Simulation summary

| Compound | Symmetry | Case | Method | Remark | Result | measured |
|---|---|---|---|---|---|---|
| TiPt₃Al₅ | Imm2 | +3% uniaxial strain along [100] | DFT (PBEsol) | - | mean density of states in a window of roughly ±0.2 eV centred on E_F 0.565 states/eV per atom; ΔE vs. the undeformed cell 7.096 meV/atom; tension-positive uniaxial stress 4.746 GPa | - |
| DyInSe₂ | R3̄m | - | r2SCAN meta-GGA | - | mean density of states in a window of roughly ±0.2 eV centred on E_F 0.903 states/eV per atom; Fermi velocity averaged over the Fermi surface 1.060 10⁵ m/s; spin polarization near the Fermi level -77.22 %; highest spin moment of any atom 4.692 Bohr magnetons | - |
| UCoAl | P-62m | - | DFT (PBEsol) | - | mean density of states in a window of roughly ±0.2 eV centred on E_F 1.439 states/eV per atom; spin polarization near the Fermi level 48.40 %; highest spin moment of any atom 0.953 Bohr magnetons | - |
| YSi2 | P6/mmm | +2% uniaxial strain along [0001] | DFT (PBEsol) | - | mean density of states in a window of roughly ±0.2 eV centred on E_F 0.578 states/eV per atom; Fermi velocity averaged over the Fermi surface 6.996 10⁵ m/s; tension-positive uniaxial stress 2.244 GPa | - |
| MnFeZrGe₂ | I4̄m2 | +2% biaxial strain in the (110) plane | r2SCAN meta-GGA | - | mean density of states in a window of roughly ±0.2 eV centred on E_F 0.471 states/eV per atom; spin polarization near the Fermi level 18.26 %; highest spin moment of any atom 3.117 Bohr magnetons | - |
| Pt₂Al₃ | P3̄m1 | - | HSE06 hybrid DFT | - | mean density of states in a window of roughly ±0.2 eV centred on E_F 0.148 states/eV per atom | - |
| Sr₃Pd | P6₃22 | - | optB88-vdW | doubtful: the average over energy may be far from the value at the Fermi level itself, and can even change the other way | mean density of states in a window of roughly ±0.2 eV centred on E_F 0.537 states/eV per atom | - |
| In₃Se | I4/mmm | - | r²SCAN+SOC | - | mean density of states in a window of roughly ±0.2 eV centred on E_F 0.314 states/eV per atom | - |
| europium | P6₃/mmc | - | r2SCAN meta-GGA | - | mean density of states in a window of roughly ±0.2 eV centred on E_F 1.832 states/eV per atom; Fermi velocity averaged over the Fermi surface 2.736 10⁵ m/s; spin polarization near the Fermi level 41.74 %; G_VRH 10.76 GPa; E_Hill 26.66 GPa; c11 33.43 GPa | Eu (Im-3m): Young's modulus 18.2 GPa (CRC handbook value); Eu (bcc, Im-3m): shear modulus 7.9 GPa (300 K) |
| NpOSe | P4/nmm | +2.4% uniaxial strain along [100], other dimensions held | TASK | doubtful | mean density of states in a window of roughly ±0.2 eV centred on E_F 0.881 states/eV per atom; spin polarization near the Fermi level 98.60 % | - |
| LaCoAs | I41md | - | r2SCAN meta-GGA | doubtful: a missing or small moment may come from starting with too little spin, or none | mean density of states in a window of roughly ±0.2 eV centred on E_F 0.995 states/eV per atom; G_VRH 40.00 GPa; E_Hill 106.7 GPa; c11 152.9 GPa; c12 76.87 GPa; c13 84.25 GPa | - |
| Nb₅Co₂ | I4/mmm | - | DFT-LDA | - | mean density of states in a window of roughly ±0.2 eV centred on E_F 1.217 states/eV per atom | - |
| Ti₂Rh₄Ni₂B | I4/mmm | +2% uniaxial strain along [110], other dimensions held | HSE06 hybrid DFT | - | mean density of states in a window of roughly ±0.2 eV centred on E_F 0.487 states/eV per atom; ΔE vs. the undeformed cell 5.149 meV/atom; tension-positive uniaxial stress 6.507 GPa | - |
| FePd₂Co₅ | I4/mmm | at 1.5 GPa | DFT (PBEsol) | - | mean density of states in a window of roughly ±0.2 eV centred on E_F 1.093 states/eV per atom; spin polarization near the Fermi level -68.85 %; highest spin moment of any atom 2.498 Bohr magnetons | - |
| Ti3MoSi4 | Pmmm | -1.5% biaxial strain in the (001) plane | SOGGA | - | mean density of states in a window of roughly ±0.2 eV centred on E_F 0.582 states/eV per atom; ΔE vs. the undeformed cell 3.438 meV/atom; mean in-plane stress σ_∥ (positive = tensile) -2.445 GPa | - |
| HfAgF₆ | Fm3̄m | - | rSCAN | - | mean density of states in a window of roughly ±0.2 eV centred on E_F 0.717 states/eV per atom | - |